Calculated properties

SevenNet-l3i5 (machine-learned potential) predicts that AgCuBr6 (R-3) (remark: doubtful: it relaxed to a cell whose proportions differ from the given one's by over 8%) has a second-order elastic constant C11 of 15.73 GPa, a second-order elastic constant C12 of 12.64 GPa, a second-order elastic constant C13 of 12.89 GPa, a second-order elastic constant C33 of 22.92 GPa and a second-order elastic constant C44 of -12.95 GPa.
DFT-r2SCAN predicts that B2CuHf2 (Cmmm, orthorhombic) has a room-temperature resistivity of 20.2 micro-ohm cm.
DFT-r2SCAN gives AlAs3Ga5P3 (P3m1, trigonal) a m_e* of 0.13 m0.
MACE-MPA-0 (machine-learned potential) gives C2SiTa2W (I4mm, tetragonal) an average volume per atom of 13.3 Å^3/atom.
When unstrained NOTa (C2/m) is measured, the volume is 13.51 Å³/atom (diffraction). DFT-r2SCAN gives γ-NOTa (biaxially strained by -0.8% in the (001) plane) an average volume per atom of 13.3 Å^3/atom.
WC predicts that SrIn4Bi2 (C2/m) has an average volume per atom of 28.9 Å^3/atom.
PET-MAD-S 1.6 (machine-learned potential) gives Ga2N7Sc2Y3 (R-3m, rhombohedral) a second-order elastic constant C44 of 87.10 GPa, a VRH Poisson's ratio of 0.302, an isotropic aggregate V_P of 7.032 km s⁻¹, a speed of sound (shear waves, polycrystal) of 3.748 km s⁻¹ and a θ_D from elastic constants of 542.4 K.
RPA@r2SCAN gives P2ScTi (R-3m, rhombohedral) an enthalpy of formation of -1.37 eV per atom.
Experimentally, unstrained O6Ta2Zn (Pbcn) has a band gap of 4.36 eV. DFT-HSE06 predicts that O6Ta2Zn (P42/mnm, tetragonal) (uniaxially strained by -1.5% along [001]) has a calculated band gap of 4.51 eV.
rev-vdW-DF2 predicts that ZrZn3 (Pm-3m) (remark: doubtful: it includes the strain energy of another functional's geometry) has an enthalpy of formation of -0.27 eV per atom.
DFT-r2SCAN gives Al2AsSb (I-42d) (+1.2% biaxial strain in the (001) plane) a lattice constant a of 6.004 Å, a lattice parameter c of 11.68 Å, a ρ of 3.953 g cm⁻³, a nearest-neighbor distance averaged over all atoms of 2.534 Å, a minimum first-shell distance around Sb of 2.672 Å and a longest Sb bond length in the first coordination shell of 2.672 Å.
DFT-PBEsol gives ordered HgS0.75Se0.25 (Cm, monoclinic) an enthalpy of formation of -0.20 eV per atom.
SevenNet-l3i5 (machine-learned potential) gives VFeCoGa (F-43m) (remark: without LO-TO splitting) a highest Γ-point phonon frequency of 222 1/cm.
SevenNet-0+D3(BJ) (machine-learned potential) predicts that Li4BaP2 (R-3m) has an enthalpy of formation of -0.85 eV per atom.
r2SCAN+SOC predicts that C3SiTa2Zr2 (Imm2, orthorhombic) (remark: doubtful: it includes the strain energy of another functional's geometry) has an enthalpy of formation of -0.50 eV per atom.
DFT-r2SCAN predicts that NTi2Zn (C2/m, monoclinic) has an average volume per atom of 12.9 Å^3/atom.
SevenNet-l3i5+D3(BJ) (machine-learned potential) gives AsF4O4Sb3 (P1, triclinic) (remark: doubtful: it relaxed to a cell whose proportions differ from the given one's by over 8%) an average volume per atom of 16.9 Å^3/atom.
PET-OMat-S (machine-learned potential) predicts that AgF2K (P63/mmc, hexagonal) has an average volume per atom of 17.5 Å^3/atom.
DFT-PBEsol predicts that N2SeSr4 (Cmcm, orthorhombic) has a m_h* (harmonic average over directions) of 0.935 m0, a G_Hill of 27.81 GPa, a Young's modulus E in the Hill approximation of 71.22 GPa, a VRH Poisson's ratio of 0.281 and an isotropic aggregate V_P of 4.431 km s⁻¹.
DFT-HSE06 predicts that half-Heusler IrNbSn (biaxially strained by +1.6% in the (001) plane) has a calculated band gap of 1.22 eV.
DFT-PBEsol gives CdPb2S3 (Immm) (-1.6% biaxial strain in the (001) plane) (remark: doubtful) a one-third of the trace of the high-frequency dielectric tensor of 14.77 and a static refractive index n(0) averaged over directions of 3.843.
r2SCAN+D4 predicts that AgAlSiTe4 (I-4, tetragonal) has an average volume per atom of 30.5 Å^3/atom.
SCAN+rVV10 gives As2NiSrTi (I-4m2, tetragonal) an average volume per atom of 19.9 Å^3/atom.
DFT-r2SCAN predicts that LaNiGa (P-6m2) has a density of states within about 0.2 eV of the Fermi energy of 0.741 states/eV per atom and a ⟨v_F⟩ of 4.331 10⁵ m/s.